Within HSE12, the (10-10) surface of MgAu4CuAl2 (R-3m) (6.4 Å film) (remark: doubtful: it includes the strain energy of another functional's geometry) is found to have a surface energy σ of 1.05 J m-2. A neutral vacancy on the sulfur sublattice in Ga2S2Se (I41md) (40-atom cell, μ_i = μ_i(pure element)) was studied in PET-OMat-S (machine-learned potential), where its E_f equals 2.19 eV. Within r2SCAN meta-GGA, scheelite-type YAsO4 (I41/a) is found to have a V/N of 11.7 Å³/atom. As measured, YAsO4 (I41/amd) has a volume of 12.40 Å³/atom (diffraction). A (0 1 0)-oriented surface of PbCd3S4 (Cm) (film 8.4 angstroms in thickness) was studied in HISS+SOC, where its electron affinity χ equals 3.30 eV. Within r2SCAN meta-GGA, a neutral O interstitial in TaNb3C2N2 (P-6m2) (32-atom cell) is found to have an average DOS within approximately ±0.4 eV of the Fermi level of 0.328 states/eV per atom. Within DFT-LDA, a neutral O interstitial in Mg6MnO8 (Fm-3m) (30-atom cell) is found to have a net spin magnetization integrated over the cell of 6 μ_B and a maximum local spin moment of 2.672 μ_B. A (3 1 1)-oriented surface of MgPt3 (Pm-3m) (film 10.6 angstroms in thickness) was studied in HISS, where its computed band gap equals 0.00 eV. Within DFT (PBEsol), Li4Ge2S3O3 (P1) is found to have an E_f of -1.31 eV atom⁻¹. Neutral antisite vanadium on the gallium sublattice in VMnGa (I4mm) (27-atom simulation cell) was studied in HISS, where its average DOS within approximately ±0.4 eV of the Fermi level equals 0.405 states/eV per atom. A phosphorus atom occupying an antimony lattice site in FrNa2SbS4 (I-42m) (site fraction 1/4) was studied in r2SCAN meta-GGA, where its substitution energy equals -0.59 eV. Within HISS+SOC, a (0 1 0)-oriented surface of Na2PtS2 (Immm) (film 6.6 angstroms in thickness) is found to have an electron affinity χ of 2.74 eV. Within r2SCAN+D4, a neutral Li interstitial in CaCuO2 (P4/mmm) (32-atom cell, from the pure elements) is found to have an E_f of 0.25 eV. Within r2SCAN+SOC, Mo4GaGeC2 (P-6m2) (remark: doubtful: it includes the strain energy of another functional's geometry) is found to have an E_f of -0.12 eV atom⁻¹. Within r2SCAN+SOC, neutral antisite iridium on the silver sublattice in Sc4Ir3Ag (R-3m) (32-atom simulation cell) is found to have an average DOS within approximately ±0.4 eV of the Fermi level of 0.423 states/eV per atom. Within DFT (PBEsol), a (0 1 0)-oriented surface of MnFe4 (Fmmm) (film 7.8 angstroms in thickness) (remark: doubtful) is found to have an average DOS within approximately ±0.2 eV of the Fermi level of 1.105 states/eV per atom, a spin polarization P close to the Fermi level of 3.57 % and a maximum local spin moment of 2.554 μ_B. Within HSE12s, a (1 1 0)-oriented surface of HgZnTe2 (I-42d) (film 13.4 angstroms in thickness) is found to have a computed E_g (direct) of 1.671 eV. Within DFT (PBEsol), a (0 0 1)-oriented surface of Au5In2 (C2/c) (film 11.3 angstroms in thickness) is found to have a surface energy σ of 0.97 J m-2. Within r2SCAN meta-GGA, Sb substituting for Pd in PdF2 (Pa-3) (1 in 8) is found to have a substitution energy of -3.17 eV. A neutral In vacancy in In2GaAl3Sb6 (P1) (36-atom cell) was studied in HSE06 hybrid DFT, where its computed largest energy gap near the Fermi level equals 0.959 eV and its computed E_gap (HOMO-LUMO) equals 0.000 eV. A bismuth atom occupying a germanium lattice site (site 1 of 5) in Sn3Si5C3Ge5 (Pm) (site fraction 1/10) was studied in DFT (PBEsol), where its average DOS within approximately ±0.4 eV of the Fermi level equals 0.172 states/eV per atom. Within PET-OMAD-S (machine-learned potential), BaSrAg4Sn2S4Se4 (P2) is found to have a transverse sound velocity v_t of the polycrystalline aggregate of 1.624 km/s and a Θ_D (elastic) of 185.4 K. Within r2SCAN+rVV10, an iron atom occupying a ruthenium lattice site in YRu2Ga2C (P4/mmm) (site fraction 1/8) is found to have an average DOS within approximately ±0.4 eV of the Fermi level of 0.433 states/eV per atom. A neutral Pd vacancy in Mg3Pd (P63cm) (24-atom cell) was studied in HSE06 hybrid DFT, where its average DOS within approximately ±0.4 eV of the Fermi level equals 0.365 states/eV per atom. A neutral vacancy on the silicon sublattice (site 2 of 2) in TaTi3Si2Ge2 (Pmm2) (32-atom cell, μ_i = μ_i(pure element)) was studied in HSE06 hybrid DFT (remark: doubtful: it includes the strain energy of another functional's geometry), where its E_f equals 2.42 eV. Within r2SCAN meta-GGA, neutral nitrogen at an interstitial site in Y4AsTe3 (Cmmm) (32-atom cell, μ_i = μ_i(pure element)) is found to have an E_f of -1.34 eV. A sheet of CaSn2O3 (Pnma) (1 layer) was studied in rVV10, where its ionization energy equals 5.03 eV. Within SOGGA, a neutral vacancy on the arsenic sublattice (site 3 of 3) in La2Co3PtAs4 (P-4m2) (30-atom simulation cell) is found to have an average DOS within approximately ±0.4 eV of the Fermi level of 0.701 states/eV per atom, a spin polarization P close to the Fermi level of -15.68 %, a net spin magnetization integrated over the cell of 3.752 μ_B and a maximum local spin moment of 1.331 μ_B. A copper atom occupying a niobium lattice site in Cr3Si-type Nb3Pt (site fraction 1/24) was studied in DFT (PBEsol), where its average DOS within approximately ±0.4 eV of the Fermi level equals 0.964 states/eV per atom. A ruthenium atom occupying a rhodium lattice site in CaRhGe2 (C2/m) (site fraction 1/8) was studied in r2SCAN meta-GGA, where its average DOS within approximately ±0.4 eV of the Fermi level equals 0.490 states/eV per atom. In9GaSn2 (Pmmm) was studied in DFT (PBEsol) (remark: doubtful: the k-mesh, or the interpolation on it, may be too coarse), where its average DOS within approximately ±0.4 eV of the Fermi level equals 0.398 states/eV per atom. Within r2SCAN meta-GGA, a magnesium atom occupying a beryllium lattice site in BeCdSn2As4 (I-42m) (site fraction 1/5) is found to have a substitution energy of -0.39 eV. Within HSE06+D3(BJ), a sheet of W2Mo3S9Se (Cm) (1 layer) (remark: doubtful) is found to have an ionization energy of 6.11 eV.